Calculated properties

rVV10 predicts that a sheet of hexagonal BAs (#194) (number of layers: 2) has a cleavage energy Ecl of 0.37 J m-2.

r2SCAN meta-GGA predicts that a sheet of monoclinic MoWS4 (#12) (number of layers: 3) has a theoretical band gap of 1.12 eV. Measurements on MoWS4 (alloy, P63/mmc) find a band gap of 2.2 eV (1 layer, 300 K, scanning tunnelling spectroscopy).

DFT (PBE) predicts that a (100) slab of orthorhombic MgZnF4 (#65) (slab thickness = 6.7 Å) has an electron affinity of 4.82 eV.

PBE0@PBE gives a (010) slab of high-temperature LaBO3 (slab thickness = 7.7 Å) an ionization potential of 7.88 eV.

SCAN predicts that a neutral Rb interstitial in CsRb3H4 (Pm-3m) (32-atom cell) has a theoretical widest DOS gap near the Fermi level EF of 2.854 eV and a theoretical E_gap (HOMO-LUMO) of 0.000 eV.

DFT (PBEsol) gives a (010) slab of orthorhombic Mo3WSi8 (#71) (slab thickness = 3.9 Å) a mean density of states in a window of roughly ±0.2 eV centred on EF of 1.096 states/eV per atom.

DFT (PBEsol) gives a (001) slab of orthorhombic Sc2Pt (#62) (slab thickness = 4.1 Å) (remark: doubtful: it includes the strain energy of another functional's geometry) a specific surface energy of 1.38 J m-2.

DFT (PBE) predicts that diamond-cubic Ge (#227) has a K0 of 62 GPa. In experiments on it, the bulk modulus is 77 GPa (298 K).

DFT-LDA predicts that a sheet of rhombohedral BiSbSeTe2 (#160) (number of layers: 2) has a theoretical minimum direct energy gap of 0.451 eV.

EAM (force field) predicts that the (100) surface of TiAl (P4/nmm) (5.6 Å film) has a specific surface energy of 1.30 J m-2.

DFT (PBE) predicts that monoclinic Ti5Pd3Si8 (#6) has a formation energy from the elements of -0.56 eV per atom.

DFT (PBEsol) gives a (101) slab of L10 PdPt (slab thickness = 13.5 Å) a mean NN distance of 2.733 angstrom, a slab thickness between the outermost nuclei of 11.31 angstrom and a minimum distance between any two atoms of 2.716 angstrom.

r2SCAN meta-GGA predicts that a (10-10) slab of delta′-NbN (slab thickness = 7.7 Å) (remark: doubtful: it includes the strain energy of another functional's geometry) has a specific surface energy of 2.39 J m-2.

DFT (PBEsol) predicts that tetragonal Ta3B2 (#127) has a mean density of states in a window of roughly ±0.4 eV centred on EF of 0.285 states/eV per atom.

DFT (PBE) gives the (10-10) surface of La2Pd4CdPb (P-3m1) (8.1 Å film) a mean density of states in a window of roughly ±0.2 eV centred on EF of 0.671 states/eV per atom.

DFT (PBEsol) predicts that cubic Mg3CdO4 (#215) has a K0 of 116 GPa.

DFT-LDA predicts that a (100) slab of monoclinic ZrTiO4 (#4) (slab thickness = 14.5 Å) has a specific surface energy of 1.58 J m-2.

rev-vdW-DF2 gives a neutral B vacancy (site 1 of 2) in BN (P-6m2) (36-atom cell) (remark: doubtful: the moment doesn't fit the electron count, so bands are partly filled on this k-mesh) a total magnetization of the cell of 1.729 μB and a max. atomic spin moment ms of 0.335 μB.

DFT (PBEsol) predicts that thortveitite-type Mg2As2O7 has a cell volume per atom of 11.9 Å³/atom. As measured, it has a volume of 11.77 Å³/atom (diffraction).

revPBE+D3(BJ) predicts that a sheet of rhombohedral InSe (#160) (number of layers: 1) has an ionization potential of 5.91 eV.

PET-OMAD-S (machine-learned potential) gives cubic BaSrPb6 (#225) a Hill-averaged shear modulus GH of 15.03 GPa, a Young's modulus E in the Hill approximation of 39.56 GPa, a highest phonon frequency at q = 0 for the cell used in the calculation of 114.5 cm-1, a VRH Poisson's ratio of 0.316, a polycrystalline P-wave velocity of 2.389 km s⁻¹ and a polycrystalline transverse sound velocity of 1.240 km s⁻¹.

DFT-LDA gives the (100) surface of Li2Bi2Se3S (Imm2) (14.0 Å film) a mean NN distance of 2.685 angstrom, a slab thickness between the outermost nuclei of 11.33 angstrom and a minimum distance between any two atoms of 2.604 angstrom.

DFT (PBE) predicts that Va_La^0 in rock-salt LaSe (32-atom supercell) has a mean density of states in a window of roughly ±0.4 eV centred on EF of 0.570 states/eV per atom.

rev-vdW-DF2 predicts that Va_Zr^0 in trigonal ZrTiS4 (#164) ((0001)-oriented, in-plane biaxial strain of +1%, supercell size 24 atoms) has a theoretical E_gap (HOMO-LUMO) of 0.000 eV.

rVV10 predicts that Br_Te (site 2 of 3) in trigonal Pt4Te7S (#143) (1 in every 21 substituted) has a mean density of states in a window of roughly ±0.4 eV centred on EF of 0.429 states/eV per atom.

DFT (PBE) gives a (100) slab of orthorhombic TiMoSi2 (#31) (slab thickness = 5.9 Å) a work function of 4.41 eV.

BLYP gives rhombohedral TiAl3O6 (#146) a theoretical band gap of 0.00 eV.

DFT (PBE) predicts that monoclinic Hf2PbSi3N8 (#5) (remark: doubtful: it includes the strain energy of another functional's geometry) has a formation energy from the elements of -0.76 eV per atom.

DFT (PBE) gives the (110) surface of SrCaPBr (P4/mmm) (6.1 Å film) an ionization potential of 3.15 eV.

r2SCAN meta-GGA gives Zr substituting for Ta in YTaC2 (R-3m) (1 in 7) a substitution energy E_sub of 0.13 eV.

DFT (PBEsol) predicts that Va_Te^0 (next to 3 Re) in rhombohedral MoRe3S4Te4 (#160) (24-atom supercell) has a mean radial displacement of the defect's first coordination shell (positive outward) of 0.013 angstrom and a greatest distance moved by any host atom of 0.078 angstrom.

HSE06@PBE gives a sheet of rhombohedral In2TeSe (#160) (number of layers: 2) a theoretical band gap of 1.27 eV.